{"compound": "hexagonal gallium nitride", "system": "(10-10) face, thickness t = 5.5 Å", "experiment": "bulk GaN (hexagonal, P63mc): band gap 3.4 eV", "method": "PBE0@PBE", "computed E_g [eV]": 3.82}
{"compound": "LiAgTa2O6", "space_group": "R3", "system": "neutral Ta-on-Ag antisite, 40-atom cell", "method": "DFT (PBEsol)", "average outward relaxation of the first-neighbor shell around the defect [Å]": -0.386, "maximum host-atom displacement [Å]": 0.402}
{"compound": "Lu2 Nb1 O8 Ta1", "space_group": "I-4m2", "method": "DFT (PBEsol)", "m_e* [m0]": 0.76}
{"compound": "Fe2 Ni9 Pt1", "space_group": "P-3m1", "system": "(0001) face, thickness t = 18.6 Å", "method": "DFT (PBE)", "electron work function [eV]": 5.05}
{"compound": "C1 N1 Ta2", "space_group": "Pmma", "system": "H_N center, substitution level 1/8", "method": "DFT (PBE)", "D(E) averaged from about 0.4 eV below to about 0.4 eV above E_F [states/eV per atom]": 0.473}
{"compound": "Ge1 Nb2 Se1", "space_group": "Imm2", "method": "DFT (PBE)", "atomic volume [Å³ per atom]": 17.9}
{"compound": "C2 Hf1 N3 Zr4", "space_group": "C2/m", "system": "neutral V_Zr center (site 2 of 2), 30-atom supercell, referenced to the pure elements", "method": "revTPSS", "remark": "doubtful: it includes the strain energy of another functional's geometry", "formation enthalpy [eV]": 6.36}
{"compound": "Ag1 Br4 Sb1", "space_group": "P2/m", "system": "sheet, 3L", "method": "DFT (LDA)", "E_vac − E_CBM [eV]": 5.00}
{"compound": "1T-tin diselenide", "experiment": "band gap 1.21 eV (300 K, piezoreflectance)", "method": "PBE+D3(BJ)", "computed largest energy gap near the Fermi level [eV]": 0.374, "computed energy separation between the highest filled and lowest empty states [eV]": 0.374}
{"compound": "Al1 Ga1 P2", "space_group": "Pmc21", "system": "C_P center (site 1 of 2), substitution level 1/16", "method": "DFT (PBEsol)", "a [Å]": 3.795, "cell length b [Å]": 6.587, "c-axis lattice parameter [Å]": 6.284, "mean dopant-site bond length (CN = 4) [Å]": 1.997, "lattice volume change on a per-atom basis [%]": -3.260}
{"compound": "MnPtSeS3", "system": "sheet", "method": "HSEsol", "remark": "doubtful", "ionization energy [eV]": 6.51}
{"compound": "β-Ge3N4", "space_group": "P63/m", "system": "(0001) surface, 6.2 Å film", "method": "DFT (LDA)", "E_vac − E_CBM [eV]": 5.33}
{"compound": "Al3 Au1 Hf2", "space_group": "R-3m", "method": "DFT (LDA)", "D(E) averaged from about 0.4 eV below to about 0.4 eV above E_F [states/eV per atom]": 0.630}
{"compound": "Bi1 Rh2 Sb1 Zr2", "space_group": "R3m", "system": "(11-20) face, thickness t = 6.8 Å", "method": "DFT (PBE)", "average nearest-neighbor distance [Å]": 2.689, "geometric slab thickness excluding atomic radii [Å]": 5.086, "shortest nearest-neighbor distance [Å]": 2.589}
{"compound": "B4Sb3As", "space_group": "P-43m", "method": "DFT (LDA)", "incompressibility [GPa]": 116}
{"compound": "Mg2Sc", "space_group": "P63/mmc", "system": "neutral Mg vacancy, 24-atom cell", "method": "DFT (r2SCAN)", "D(E) averaged from about 0.4 eV below to about 0.4 eV above E_F [states/eV per atom]": 1.000}